BaSc2Se4O12 in P-1; r2SCANh; total magnetic moment per atom 0.00 μ_B/atom
RbLiTe in P4/nmm, (001) surface; r2SCAN+rVV10; ionisation energy 2.97 eV
MoWB(131) surface in Fmmm; r2SCAN meta-GGA; surface energy γ 3.26 J/m2
geikielite (MgTiO3) in R-3; r2SCAN meta-GGA; largest eigenvalue of κ_lat (r2SCAN, phonon BTE, T = 300 K) 12.28 W/mK
In2TeSe4 in C2/m, temperature: 300, bands: hse06, carriers: electrons, doping: 19; phonons at Γ and the response to a field (r2SCAN+rVV10); effective polar phonon energy 20 meV
Ca2C in P4/mmm; phonons alone in r2SCAN, at 300 K; electron MFP at 300 K (r²SCAN, incl. SOC correction if any) 8.6 nm; ρ_ph(300 K) from r2SCAN with any SOC correction 28.74 micro-ohm cm
monoclinic Nb2SrO6; r2SCAN meta-GGA; calculated density 5.14 g/cm^3; decomposition energy (negative if stable) -32 meV atom⁻¹; crystal binding energy relative to isolated atoms 6.65 eV atom⁻¹ [observed: density 5.11 g/cm³ (monoclinic, 298 K)]
B32 TlNa; r2SCAN meta-GGA; formation energy from the elements -0.17 eV atom⁻¹ [observed: formation enthalpy -37.65 kJ/mol (quoted from Kubaschewski)]
InSc2C in P6_3/mmc; r2SCAN meta-GGA; V/N 18.6 Å³ per atom
AlGa7As8 in F-43m; HSE06 hybrid DFT; formation energy from the elements -0.47 eV atom⁻¹
TiZr3Ba4O12 in P4/mmm; r2SCAN with the gap of HSE06, with independent particles; max. principal optical refractive index extrapolated to zero photon energy 2.10; E_0 (Wemple-DiDomenico model) 8.7 eV
Zn3LiKO4 in Cm; r2SCAN meta-GGA; κ_L along a at 300 K (BTE, r2SCAN) 3.34 W/mK; component of the lattice thermal conductivity tensor along b at 300 K (DFT-r2SCAN, BTE) 4.96 W/mK; lattice contribution to the c-axis thermal conductivity at 300 K from Boltzmann transport theory at the r2SCAN level 2.83 W/mK; mean free path above which phonons carry half of the heat at 300 K (Boltzmann transport, r²SCAN) 25.1 nm; isotopically pure average lattice thermal conductivity at 300 K (r2SCAN, BTE) 3.76 W/mK; four-phonon (4ph) share of scattering among the phonons responsible for heat transport at 300 K from the Peierls–Boltzmann equation in r2SCAN 11.2 %
BaZrTeO6 in P-31c; HSE06 hybrid DFT; total magnetic moment per atom 0.00 μ_B/atom
PtNa2O2 in Immm; perturbation theory (r2SCAN); AMSET input high-frequency relative permittivity 4.2
VNiTe2 in Pmna; r2SCAN meta-GGA; bulk modulus B_0 26 GPa
GaLiO2 in Pna2_1; r2SCAN meta-GGA; bulk modulus B_0 95 GPa
pyrochlore Ru2Lu2O7; HSE06 hybrid DFT; calculated VBM–CBM gap 1.56 eV
zinc-blende BP in F-43m, start: r²SCAN; G0W0 from r2SCAN; smallest direct energy gap from single-shot GW with r²SCAN orbitals and eigenvalues 4.52 eV; E_g,dir − E_g (G0W0 on r2SCAN) 2.37 eV [observed: BP (F-43m): smallest direct gap 4.25 eV (film, photo- and electroreflectance)]
Ga3PtLa in I-4m2; r2SCAN meta-GGA; second-highest principal plasma energy divided by the highest 0.97; flat-surface absorptance averaged over the solar spectrum 42 %; T_vis (daylight, 10 nm thick film) 22 %; −Re(ε)/Im(ε) at a wavelength of 300 nm 0.03; reflectivity at 300 nm 45 %; reflectivity difference ΔR between polarisations at λ = 300 nm 2 points
FeCu4Ge2S7 in C2; r2SCAN meta-GGA; total magnetic moment per atom 0.00 μ_B/atom
α-V2Mg2O7 in P2_1/c; r2SCAN meta-GGA; largest eigenvalue of κ_lat (r2SCAN, phonon BTE, T = 300 K) 7.37 W/mK
In2TeO6 in P321; HSE06 hybrid DFT; formation energy from the elements -1.40 eV atom⁻¹
GaAsO4 in C2221; HSE06 hybrid DFT; total magnetic moment per atom 0.00 μ_B/atom
AlMnRu2(111) surface in Fm-3m; r2SCAN meta-GGA; surface energy γ 3.05 J/m2
Ga5La3SiO14 in P3; DD-RSH-CAM with spin-orbit coupling; calculated VBM–CBM gap 7.01 eV
Mg2HgSeS2 in Cmc21; r2SCAN+rVV10; total magnetic moment per atom 0.00 μ_B/atom
CeVO4F in Pnma; r2SCAN+U; calculated VBM–CBM gap 1.88 eV
Ga2Sc7Te2 in Imm2; DFT (PBEsol); calculated density 4.87 g/cm^3; decomposition energy (negative if stable) 22 meV atom⁻¹; total density of states (TDOS) at E_F 0.92 per eV per atom
Sc3Se2S2 in C2/m; r2SCAN meta-GGA; formation energy from the elements -2.09 eV atom⁻¹
LaAg2Zn3 in P6/mmm, (11-21) surface; r2SCAN meta-GGA; work function 3.55 eV
CdMg2O3(130) surface in Immm; r2SCAN+rVV10; surface energy γ 1.09 J/m2
VZr15O32 in P1; r2SCAN, with HSE06's ε∞; ε(0) 19.9